Simulation summary

As2In4PSb (space group #160), +2% biaxial strain parallel to (0001) by DFT (PBEsol) -> unit-cell parameter a 4.431 Å, c-axis lattice parameter 42.15 Å, density 5.296 g cm⁻³, average nearest-neighbor distance 2.640 Å, shortest In–X distance (X in the first shell) 2.559 Å, first-shell In bond distance (max.) 2.820 Å
MnCr2O4 (space group I41md) by DFT-LDA -> unit-cell parameter a 5.879 Å, c-axis lattice parameter 8.041 Å, density 5.327 g cm⁻³, average nearest-neighbor distance 1.951 Å [measured: MnCr2O4 (spinel, Fd-3m): density 4.952 g/cm³ (X-ray)]
ClCsO3 (space group #62), +3.6% biaxial strain parallel to (001) by r2SCAN meta-GGA -> unit-cell parameter a 14.54 Å, lattice constant b 6.231 Å, c-axis lattice parameter 5.011 Å, density 3.164 g cm⁻³, average nearest-neighbor distance 1.820 Å, shortest Cs–X distance (X in the first shell) 3.145 Å [measured: unstrained ClCsO3 (R3m): density 3.626 g/cm³ (293 K)]
alpha-Ge3N4, at p = 16 GPa by DFT (PBEsol) -> unit-cell parameter a 8.007 Å, c-axis lattice parameter 5.791 Å, density 5.659 g cm⁻³, average nearest-neighbor distance 1.795 Å, shortest N–X distance (X in the first shell) 1.790 Å, first-shell N bond distance (max.) 1.814 Å [measured: Ge3N4 (P31c) at ambient pressure: a = 8.202, c = 5.941 Å (powder); Ge3N4 (α, P31c) at ambient pressure: density 5.25 g/cm³]
GaAlB2N4 (space group Cm), -2.4% biaxial strain in the (001) plane by DFT (PBEsol) -> unit-cell parameter a 10.26 Å, lattice constant b 2.759 Å, c-axis lattice parameter 5.032 Å, density 4.541 g cm⁻³, average nearest-neighbor distance 1.650 Å, shortest N–X distance (X in the first shell) 1.520 Å
C5GeSi6 (space group #8), -0.5% biaxial strain parallel to (001) by DFT (PBE) -> unit-cell parameter a 16.95 Å, lattice constant b 3.149 Å, c-axis lattice parameter 5.317 Å, density 3.525 g cm⁻³, average nearest-neighbor distance 1.929 Å, shortest C–X distance (X in the first shell) 1.855 Å
Al4TaTi (space group #38) by r2SCAN meta-GGA -> unit-cell parameter a 3.981 Å, lattice constant b 3.909 Å, c-axis lattice parameter 12.16 Å, density 5.909 g cm⁻³, average nearest-neighbor distance 2.716 Å
BaFe2O4 (space group P6322) by DFT (PBEsol) -> unit-cell parameter a 5.298 Å, c-axis lattice parameter 8.886 Å, density 4.812 g cm⁻³, average nearest-neighbor distance 1.964 Å [measured: BaFe2O4 (hexagonal, P63/mmc): density 4.78 g/cm³ (298 K, X-ray)]
Hf3ZrS7Se (space group Cm), -1.2% uniaxial strain along [010] by PBE+D3(BJ) -> unit-cell parameter a 24.10 Å, lattice constant b 3.578 Å, c-axis lattice parameter 6.282 Å, density 5.913 g cm⁻³, average nearest-neighbor distance 2.543 Å, shortest Zr–X distance (X in the first shell) 2.536 Å
Ba2ZrVS6 (space group P-3m1), -1.5% biaxial strain in the (11-20) plane by DFT (PBE) -> unit-cell parameter a 6.806 Å, c-axis lattice parameter 5.824 Å, density 4.278 g cm⁻³, average nearest-neighbor distance 2.600 Å, shortest S–X distance (X in the first shell) 2.393 Å, first-shell S bond distance (max.) 2.537 Å
N5Nb2Ta3 (space group #38) by r2SCAN meta-GGA -> unit-cell parameter a 2.881 Å, lattice constant b 2.943 Å, c-axis lattice parameter 25.50 Å, density 12.27 g cm⁻³, average nearest-neighbor distance 2.218 Å
AlAsInP (space group #25) by DFT (PBEsol) -> unit-cell parameter a 4.078 Å, lattice constant b 4.087 Å, c-axis lattice parameter 17.29 Å, density 4.282 g cm⁻³, average nearest-neighbor distance 2.485 Å, shortest P–X distance (X in the first shell) 2.400 Å